Simulation summary

Y₂RuNiGa₄ in Amm2, La substitutional on Y (La_Y) (next to 10 Ga and 3 Ni), site fraction 1/8 / HSEsol / DOS within ~0.4 eV of EF: 0.455 states/eV per atom
TiCoAl₅ in P4/mmm / optB88-vdW / DOS within ~0.4 eV of EF: 0.418 states/eV per atom
Mg₄Pt₂GaSi in P-6m2, neutral Pt vacancy (V_Pt) (next to 3 Ga), 32-atom simulation cell / optB88-vdW / DOS within ~0.4 eV of EF: 0.211 states/eV per atom
Ti₄C₃Bi in P6₃/mmc, Hf substitutional on Ti (Hf_Ti) (6-fold site), 3.12% Hf-doped / BEEF-vdW / DOS within ~0.4 eV of EF: 0.507 states/eV per atom
WPt₅ in R32 / SCAN / DOS within ~0.4 eV of EF: 0.843 states/eV per atom
AgSn₂InTe₄ in P2/m, neutral Ag vacancy (V_Ag), 32-atom simulation cell / HISS / DOS within ~0.4 eV of EF: 0.309 states/eV per atom
MnFeCoSi in F-43m / r2SCAN / DOS within ~0.4 eV of EF: 0.537 states/eV per atom / degree of spin polarisation around EF: 78.63 % / largest atomic spin magnetic moment: 2.769 μB [experimental value: ordered moment 2.22 μB (polycrystal, for Mn, 295 K, XMCD sum rules)]
RuRh₂Al₃ in P4/mmm, Pb substitutional on Al (Pb_Al) (8-fold site), site fraction 1/12 / AM05 / DOS within ~0.4 eV of EF: 0.295 states/eV per atom
YRhZn in P31m / PBEsol / DOS within ~0.4 eV of EF: 0.513 states/eV per atom
Y2AuZn in Fm-3m, neutral Zn-on-Au antisite, 32-atom cell / r2SCAN / DOS within ~0.4 eV of EF: 0.631 states/eV per atom
TaW₃S₃Se₅ in Pm, neutral S vacancy (V_S) (site 1 of 3), 24-atom simulation cell / LDA / DOS within ~0.4 eV of EF: 0.204 states/eV per atom
MnFe₅Ni₆ in P4/mmm, Pt substitutional on Ni (Pt_Ni) (site 2 of 3), 16.7% Pt-doped / rev-vdW-DF2 / DOS within ~0.4 eV of EF: 0.961 states/eV per atom / degree of spin polarisation around EF: -15.27 % / total magnetic moment per cell: 17.7 μB / largest atomic spin magnetic moment: 2.586 μB
Co₅Pd₃ in I4/mmm, neutral Co vacancy (V_Co) (next to 8 Co and 4 Pd), 32-atom simulation cell / GAM / DOS within ~0.4 eV of EF: 1.186 states/eV per atom / degree of spin polarisation around EF: -78.65 % / total magnetic moment per cell: 40.21 μB / largest atomic spin magnetic moment: 1.999 μB
Ba₇Bi₃O₂ in I4/mmm / PBEsol / DOS within ~0.4 eV of EF: 0.455 states/eV per atom
CaMg₅Cu₂ in Immm / HSEsol / DOS within ~0.4 eV of EF: 0.403 states/eV per atom
ScPdSi in P31m, Y substitutional on Sc (Y_Sc), site fraction 1/9 / rev-vdW-DF2 / DOS within ~0.4 eV of EF: 0.545 states/eV per atom
In4Bi3SbS8 in R-3m / BEEF-vdW / DOS within ~0.4 eV of EF: 0.164 states/eV per atom
Hf₄Nb₂TiC₇ in Imm2, vanadium substitutional on Nb (site 1 of 2), site fraction 1/4 / PBEsol / DOS within ~0.4 eV of EF: 0.273 states/eV per atom
SrIr₂GaSn in Cmme / vdW-DF / DOS within ~0.4 eV of EF: 0.435 states/eV per atom
Pd3Ni5Ge4 in Pm / SCAN+rVV10 / DOS within ~0.4 eV of EF: 0.483 states/eV per atom
Fe₆GaAl in P4/mmm, Pb substitutional on Al (Pb_Al), site fraction 1/4 / r2SCAN+rVV10 / DOS within ~0.4 eV of EF: 0.450 states/eV per atom / degree of spin polarisation around EF: -34.25 % / total magnetic moment per cell: 58.24 μB / largest atomic spin magnetic moment: 2.609 μB
Ca₂LaGa₆ in P-31m / LDA / DOS within ~0.4 eV of EF: 0.484 states/eV per atom
GaSn₇Si₆Ge₁₀ in P1, close dopant pair / LDA (remark: doubtful) / DOS within ~0.4 eV of EF: 0.129 states/eV per atom
BaCu₄Se₃ in Cmcm, As substitutional on Se (As_Se) (6-fold site), site fraction 1/12 / PBEsol / DOS within ~0.4 eV of EF: 0.258 states/eV per atom
Zr2Ta3Si4 in P21/c, neutral Ta vacancy (14-fold site), 36-atom cell / r2SCAN+rVV10 / DOS within ~0.4 eV of EF: 0.334 states/eV per atom
Sr₃ScIn₁₂ in P4/mmm, neutral In vacancy (V_In) (site 5 of 5), 32-atom simulation cell / r2SCAN+D3(BJ)-ATM / DOS within ~0.4 eV of EF: 0.488 states/eV per atom
SrAu₂Zn₂ in I4/mmm, Cd substitutional on Zn (Cd_Zn), 25% Cd-doped / HSE06 / DOS within ~0.4 eV of EF: 0.356 states/eV per atom
Cr₂CoB₂ in P4/mbm / r2SCAN / DOS within ~0.4 eV of EF: 0.557 states/eV per atom / degree of spin polarisation around EF: 44.16 % / largest atomic spin magnetic moment: 1.733 μB
YZrSb in I4/mmm, Pb substitutional on Sb (Pb_Sb), site fraction 1/10 / PBEsol / DOS within ~0.4 eV of EF: 0.918 states/eV per atom
Sr₃Ga₃Al₂ in P2₁/m, neutral Al vacancy (V_Al), 32-atom simulation cell / r2SCAN / DOS within ~0.4 eV of EF: 0.420 states/eV per atom
Ga₂NAs in Pm, P substitutional on N (P_N) (site 3 of 3), site fraction 1/6 / PBEsol (remark: doubtful: this method may have relaxed the cell to another structure than the given one) / DOS within ~0.4 eV of EF: 0.116 states/eV per atom
Ta₂Ti₃Nb₄ in Fmmm / HSE06 / DOS within ~0.4 eV of EF: 1.245 states/eV per atom